First-principles data

We ran GGA-PBEsol on AlY in Pm$\bar{3}$m and found that its volume is 22.6 Å³/atom.
We ran rev-vdW-DF2 on ordered Hf$_{0.75}$Zr$_{0.25}$S$_2$ in R$\bar{3}$m and found that its volume is 22.7 Å³/atom.
We ran PET-MAD-S 1.6 (machine-learned potential) on In$_2$Mg$_2$Sr$_2$Ba in R$\bar{3}$m and found that its volume is 35.6 Å³/atom.
We ran r²SCAN on ScK$_3$H$_2$F$_4$ in C2/m and found that its volume is 17.7 Å³/atom.
We ran GGA-PBEsol on Cu$_2$Au$_4$Ba$_3$ in C2/m and found that its volume is 26.0 Å³/atom.
We ran r2SCAN+rVV10 on In3AsS3 in Cm and found that its volume is 27.3 Å³/atom.
When NiRh$_3$ in Pm$\bar{3}$m is calculated with GGA-PBEsol, the volume is 12.9 Å³/atom.
When ordered CdS$_{0.4}$Se$_{0.2}$Te$_{0.4}$ in Cm is calculated with MACE-MPA-0 (machine-learned potential), the volume is 30.9 Å³/atom.
We ran GGA-PBEsol on ordered PbSnSe$_{0.5}$Te$_{1.25}$S$_{0.25}$ in C2/m and found that its volume is 30.0 Å³/atom.
When MgCdTe2 in Cm is calculated with SOGGA, the volume is 33.5 Å³/atom.
We ran rev-vdW-DF2 on GeSbTe in Pnna and found that its volume is 33.4 Å³/atom.
When C$_3$NH$_5$Br in P$\bar{1}$ is calculated with HSE06+D3, the volume is 10.8 Å³/atom. In experiments on it, the volume is 10.66 Å³/atom (100 K, diffraction).
We ran HSE on AuZnPt$_2$ in C2/c and found that its volume is 15.5 Å³/atom.
When SnPtSe in Pca2$_1$ is calculated with GGA-PBEsol, the volume is 20.5 Å³/atom.
We ran SevenNet-l3i5 (machine-learned potential) on CoIr$_3$Si$_2$ in Pmc2$_1$ and found that its volume is 13.2 Å³/atom.
We ran SevenNet-l3i5 (machine-learned potential) on CuAgNi$_6$ in P$\bar{1}$ and found that its volume is 11.8 Å³/atom.
We ran GGA-PBEsol on FeRu$_2$Ta in Fm$\bar{3}$m and found that its volume is 14.2 Å³/atom.
We ran PET-OMat-S (machine-learned potential) on PdIr in Fddd and found that its volume is 14.7 Å³/atom.
We ran GGA-PBEsol on Re$_6$VTa$_4$Si in Amm2 and found that its volume is 15.2 Å³/atom.
When ordered Ag$_2$Al$_{0.5}$Ga$_{0.5}$ in Pm is calculated with PET-MAD-S 1.6 (machine-learned potential), the volume is 16.8 Å³/atom.
We ran SevenNet-0 (machine-learned potential) on InPd$_4$Gd in F$\bar{4}$3m and found that its volume is 18.5 Å³/atom.
When HfZrSnS2Te3Se in Cm is calculated with r2SCAN+D3(BJ), the volume is 28.6 Å³/atom.
We ran GGA-PBEsol on IrTiP in P$\bar{6}$2m and found that its volume is 13.7 Å³/atom.
We ran HSE on Al$_2$MoNb in P4mm and found that its volume is 16.2 Å³/atom.
When ordered Sr$_{0.375}$Ca$_{0.625}$ in R$\bar{3}$m is calculated with r²SCAN, the volume is 47.9 Å³/atom.
We ran r²SCAN on V8Au2AlSiB4 in Imm2 and found that its volume is 12.4 Å³/atom.
We ran SevenNet-0 (machine-learned potential) on PtPdNi2 in R-3m and found that its volume is 13.4 Å³/atom.
When BiSc$_4$Te$_2$Se in I4/mmm is calculated with r²SCAN, the volume is 24.8 Å³/atom.
When Mo$_3$Hf$_2$Ge$_4$ in P2$_1$/c is calculated with PET-OMAD-S (machine-learned potential), the volume is 16.2 Å³/atom.
When Cu$_2$NiRh in R$\bar{3}$m is calculated with GGA-PBEsol, the volume is 11.8 Å³/atom.
We ran r²SCAN on ordered CaAgAl$_{0.5}$Ga$_{2.5}$ in Amm2 and found that its volume is 20.1 Å³/atom.
We ran GGA-PBEsol on Al$_2$In$_2$BAs$_3$P$_2$ in Cm and found that its volume is 21.5 Å³/atom.